Computed values

| compound | symmetry | system | theory | remark | result | lab value |
|---|---|---|---|---|---|---|
| Ge₉Pb | Cm | - | DFT-PBEsol | - | ΔE_f 0.08 eV per atom | - |
| Y2Al2GeSi | C2/m | -1.5% biaxial strain in the (100) plane | DFT-PBE | - | cell length a 15.45 angstrom; b-axis length 3.975 angstrom; unit cell dimension c 10.24 angstrom; mass per unit volume 4.687 g/cm^3; average nearest-neighbor distance 2.736 angstrom; distance from silicon to the closest atom in its first coordination shell 2.638 angstrom | - |
| Cl₄LiSc | - | sheet | DFT (r2SCAN) | - | CBM depth below vacuum 4.68 eV | - |
| Nb₃O₈Ti | Cmmm | -4.5% uniaxial strain along [010] | DFT-PBEsol | - | D(E) averaged from about 0.4 eV below to about 0.4 eV above E_F 0.620 states/eV per atom | - |
| zinc-blende InP | F-43m | -3% uniaxial strain along [110], other dimensions held | GW (G0W0@LDA) | - | calculated minimum vertical band gap 1.031 eV | unstrained InP (zincblende, F-43m): band gap 1.34 eV (300 K, direct) |
| MoBr6 | Im-3m | - | rev-vdW-DF2 | - | electron effective mass m* 1.40 m_e | - |
| Ce2NiSi3 | P-6m2 | - | DFT-PBEsol | doubtful | D(E) averaged from about 0.2 eV below to about 0.2 eV above E_F 1.034 states/eV per atom | - |
| LaScSi2O7 | C2 | at 16 GPa | DFT-PBE | - | calculated minimum vertical band gap 5.262 eV | - |
| CNb₂O | P6̄m2 | - | SevenNet-0 (machine-learned potential) | - | volume per atom 11.4 A^3/atom | - |
| tetragonal zirconia | - | +3.6% biaxial strain in the (001) plane | DFT-PBE | - | energy relative to the unstrained structure 45.06 meV atom⁻¹; mean in-plane normal stress in the tension-positive convention 16.80 GPa | - |
| epsilon-gallium selenide | - | - | PET-OMat-S+D3(BJ) (machine-learned potential) | - | lowest ω_opt(Γ) (< 0 if imaginary) 19.30 1/cm | - |
| In₉La₂Mg | P3̄m1 | +3% biaxial strain in the (0001) plane, other dimensions held | DFT (r2SCAN) | - | D(E) averaged from about 0.4 eV below to about 0.4 eV above E_F 0.511 states/eV per atom; energy relative to the unstrained structure 17.57 meV atom⁻¹; mean in-plane normal stress in the tension-positive convention 3.202 GPa | - |
| SnGeS2 | P4/nmm | - | DFT (LDA) | - | volume per atom 22.0 A^3/atom | - |
| C₇Ge₅ | P3m1 | - | MACE-MPA-0 (machine-learned potential) | - | volume per atom 11.6 A^3/atom | - |
| AlMgO₅P | P2₁/c | +2.25% shear strain between [010] and [001] | hybrid DFT (HSE06) | - | calculated energy band gap 6.97 eV | - |
| MgZn | Pm-3m | - | PET-OMAD-S (machine-learned potential) | - | volume per atom 17.2 A^3/atom | - |
| Chevrel-phase LiMo6Se8 | R-3 | +1% uniaxial strain along [1-100] | GFN1-xTB (tight binding) | - | D(E) averaged from about 0.4 eV below to about 0.4 eV above E_F 0.678 states/eV per atom | - |
| AlGa₂P₃ | P3m1 | - | PET-OMAD-S+D3(BJ) (machine-learned potential) | - | second-order elastic constant C44 38.24 GPa | - |
| CSi2O6 | C2 | - | revPBE | - | ΔE_f -1.85 eV per atom | - |
| Li3SeS2 | P4/mmm | at 20 GPa | DFT-PBE | - | volume per atom 12.4 A^3/atom | - |
| strontium plumbate (SrPbO₃) | I4/mcm | - | DFT (r2SCAN) | - | calculated minimum vertical band gap 0.382 eV | SrPbO3 (Pnma): band gap 1.76 eV (optical) |
| Gd₂Ge₂Mg | P4/mbm | +1% biaxial strain in the (100) plane | LDA (VWN) | - | D(E) averaged from about 0.2 eV below to about 0.2 eV above E_F 0.370 states/eV per atom; spin polarization near the Fermi level -10.19 %; largest local spin magnetic moment μ_spin 6.960 Bohr magnetons | - |
| Se₃TaTeW | P3m1 | - | LDA+SOC | - | calculated energy band gap 0.00 eV | - |
| CdLiO₄P | I4̄ | - | DFT-PBE | - | second-order elastic constant C33 72.69 GPa; second-order elastic constant C44 27.40 GPa; ν_H 0.336; polycrystalline longitudinal elastic wave velocity v_l 4.833 km s⁻¹; S-wave velocity of the polycrystalline material 2.402 km s⁻¹; θ_D from elastic constants 334.8 K | - |
| AlAs₂Ga₂P | Cm | -1% biaxial strain in the (001) plane | PET-OMAD-S (machine-learned potential) | - | energy relative to the unstrained structure 1.735 meV atom⁻¹; mean in-plane normal stress in the tension-positive convention -1.273 GPa | - |
| CdZn3STe3 | Pm | - | PET-OMat-S (machine-learned potential) | - | K_0 44 GPa | - |
| hafnium indium carbide MAX phase | - | - | DFT-PBEsol | - | D(E) averaged from about 0.2 eV below to about 0.2 eV above E_F 0.247 states/eV per atom | - |
| zinc-blende gallium nitride | - | +2% biaxial strain in the (110) plane | rev-vdW-DF2 | - | direction-averaged hole mass m_h (harmonic mean) 0.278 m_e; energy relative to the unstrained structure 10.87 meV atom⁻¹; mean in-plane normal stress in the tension-positive convention 7.166 GPa | unstrained GaN (hexagonal, P63mc): hole mass 0.6 m_e (298 K) |
| Mn2Cd2N | Cmmm | - | DFT-PBE | - | net spin moment 0.00 μB per atom | - |
| CGe₂Pb | P6̄m2 | - | DFT-PBE | - | ΔE_f 0.65 eV per atom | - |
| CuFe₂Ni₅ | Pmmm | +1% biaxial strain in the (001) plane | DFT-PBE | - | cell length a 3.542 angstrom; b-axis length 3.616 angstrom; unit cell dimension c 7.098 angstrom; mass per unit volume 8.560 g/cm^3; average nearest-neighbor distance 2.497 angstrom; distance from copper to the closest atom in its first coordination shell 2.522 angstrom | - |
| SeTeZr | - | sheet, +1.6% uniaxial strain in its plane, at right angles to a shortest lattice vector | PBEsol+SOC | - | work function Φ 4.94 eV | - |